{"compound": "trigonal ScTaSe₂Te₂", "space_group": "P3m1", "system": "Bi at the Te position (next to 3 Ta), 12.5% Bi", "method": "PBE+rVV10L", "electronic density of states near the Fermi level (within about 0.4 eV) [states/eV per atom]": 0.507}
{"compound": "MnFe2Ni", "space_group": "Pmmm", "system": "(110) surface, 4.1 Å film", "method": "PBE", "vacuum work function [eV]": 4.25}
{"compound": "trigonal tellurium (0001) surface", "space_group": "P3₂21", "system": "11.9 Å film", "method": "PBEsol", "surface formation energy [J m-2]": 0.33}
{"compound": "MgFeClBr₃", "system": "ultrathin sheet", "method": "PBEsol", "maximum atom-resolved spin moment [μB]": 3.454}
{"compound": "Ti4NbAl2C3", "space_group": "R3m", "method": "PET-MAD-S 1.6 (machine-learned potential)", "elastic stiffness constant C44 [GPa]": 130.8}
{"compound": "orthorhombic NiSn", "space_group": "Pnma", "method": "LDA", "cell volume per atom [Å³/atom]": 15.8, "measured": "NiSn (P63/mmc): volume = 18.18 Å³/atom (diffraction)"}
{"compound": "CdHgBr4", "space_group": "P-4m2", "system": "Li substituting for Cd, under +2% of biaxial strain in the (001) plane, 1 in 4", "method": "MACE-MPA-0+D3(BJ) (machine-learned potential)", "ΔE_sub [eV]": -0.27}
{"compound": "LaAgCoGe2", "space_group": "I-4m2", "system": "(100) surface, 6.3 Å film", "method": "PBEsol", "vacuum work function [eV]": 3.82}
{"compound": "rhombohedral ordered KCl₀.₆Br₀.₄ (112̄0) surface", "space_group": "R3̄m", "system": "9.0 Å film", "method": "PBEsol", "E_vac − E_CBM [eV]": 1.54}
{"compound": "trigonal CoCuAl₃", "space_group": "P3m1", "system": "Ni at the Cu position, 1 in 6", "method": "PET-OMat-S (machine-learned potential)", "ΔE_sub [eV]": -0.77}
{"compound": "1T-tantalum diselenide", "system": "ultrathin sheet, 4 layers", "method": "PBE+D3(BJ)", "mean NN distance [Å]": 2.595, "vertical height h between the lowest and highest atoms [Å]": 21.79, "mean interlayer spacing ⟨d⟩ [Å]": 6.144}
{"compound": "marcasite-type RuSb2", "space_group": "Pnnm", "system": "Sn substituting for Sb, 1 in 16", "method": "PBEsol", "a-axis length [Å]": 5.976, "b-axis lattice constant [Å]": 6.655, "lattice constant c [Å]": 3.174, "average nearest-neighbor distance at the 6-coordinate dopant site [Å]": 2.873, "ΔV_atom/V_atom [%]": 0.199}
{"compound": "CdO", "space_group": "Fm-3m", "system": "(001) surface, 7.0 Å film", "method": "PBEsol", "mean NN distance [Å]": 2.345, "height difference between the highest and lowest nuclei in the film [Å]": 4.713, "smallest interatomic separation [Å]": 2.337}
{"compound": "WZ gallium arsenide (112̄0) surface", "system": "4.1 Å film", "method": "PBE", "surface formation energy [J m-2]": 0.41, "measured": "GaAs (zinc-blende, F-43m): surface energy = 0.86 J/m² ((110) face)"}
{"compound": "monoclinic RuWO₅", "space_group": "Pm", "method": "revPBE", "electronic density of states near the Fermi level (within about 0.4 eV) [states/eV per atom]": 0.273}
{"compound": "delafossite PdCoO2", "space_group": "R-3m", "system": "(11-20) surface, 4.3 Å film", "method": "PBE", "vacuum work function [eV]": 4.74, "measured": "PdCoO2 (R-3m): work function = 7.8 eV (single crystal, (0001) face, scanning tunnelling microscopy)"}
{"compound": "marcasite-type iron diphosphide", "system": "neutral P vacancy defect, 24-atom cell", "method": "r2SCAN", "average outward movement of the atoms coordinating the defect site [Å]": 0.170, "maximum host-atom displacement [Å]": 0.320}
{"compound": "tetragonal NiPb₃P₄ (100) surface", "space_group": "I4̄2m", "system": "8.9 Å film", "method": "PBE", "remark": "doubtful", "vacuum work function [eV]": 4.21}
{"compound": "Mg2PbO4", "space_group": "Fd-3m", "method": "LDA", "formation enthalpy [eV/atom]": -2.15}
{"compound": "CsCl-type ruthenium aluminide", "system": "neutral Al vacancy defect, 32-atom cell, Al-rich", "method": "r2SCAN", "E_form [eV]": 4.68}
{"compound": "trigonal Sn₂Si₄C₅Ge", "space_group": "P3m1", "system": "neutral Si vacancy defect (site 1 of 4), 36-atom cell, from the pure elements", "method": "PET-OMat-S (machine-learned potential)", "E_form [eV]": -0.76}
{"compound": "orthorhombic FeCoB₂ (010) surface", "space_group": "Amm2", "system": "7.2 Å film", "method": "PBE", "electronic density of states near the Fermi level (within about 0.2 eV) [states/eV per atom]": 0.896, "near-EF spin polarization [%]": -50.17, "maximum atom-resolved spin moment [μB]": 2.139}
{"compound": "Ni6MnO8", "space_group": "R-3m", "system": "neutral Ni vacancy (site 2 of 2), 30-atom cell", "method": "PBEsol+U", "remark": "doubtful", "total spin magnetic moment of the cell [μB]": 6}
{"compound": "graphite (carbon)", "space_group": "P6₃/mmc", "system": "Li on a lattice site (site 1 of 2), 3.57% Li", "method": "rev-vdW-DF2", "remark": "doubtful: the cell's symmetry or starting geometry may have kept it from a lower structure", "total spin magnetic moment of the cell [μB]": 3, "maximum atom-resolved spin moment [μB]": 0.417}
{"compound": "cubic aluminum nitride (110) surface", "space_group": "F4̄3m", "system": "9.3 Å film", "method": "HSE06", "calculated band-gap energy [eV]": 3.86, "measured": "bulk AlN (zincblende, F-43m): band gap = 5.34 eV"}
{"compound": "Al4ZrTiO10", "space_group": "Amm2", "method": "PBEsol", "conduction-band effective mass [m₀]": 3.83}
{"compound": "rhombohedral CuAlHfTiO₆", "space_group": "R3", "method": "LDA", "formation enthalpy [eV/atom]": -3.04}
{"compound": "rhombohedral ordered In₀.₅Ga₀.₅As₀.₅Sb₀.₅", "space_group": "R3m", "system": "neutral Sb vacancy defect, 28-atom cell, from the pure elements", "method": "PBE", "E_form [eV]": 2.80}
{"compound": "2H-CuAlO2", "space_group": "P63/mmc", "system": "(11-20) surface, 5.7 Å film", "method": "SevenNet-l3i5 (machine-learned potential)", "surface formation energy [J m-2]": 1.15}
{"compound": "AlGa3P2As2", "space_group": "Fmm2", "method": "LDA", "cell volume per atom [Å³/atom]": 21.0}
{"compound": "tetragonal Na₃PSe₄ (sodium tetraselenophosphate)", "space_group": "P4̄2₁c", "method": "PBE", "a-axis length [Å]": 7.361, "lattice constant c [Å]": 7.423, "theoretical density [g cm⁻³]": 3.433, "mean NN distance [Å]": 2.528, "smallest interatomic separation [Å]": 2.245}
{"compound": "face-centered cubic nickel (001) surface", "system": "3.5 Å film", "method": "PW91", "electronic density of states near the Fermi level (within about 0.2 eV) [states/eV per atom]": 1.585, "near-EF spin polarization [%]": -74.93, "maximum atom-resolved spin moment [μB]": 0.726}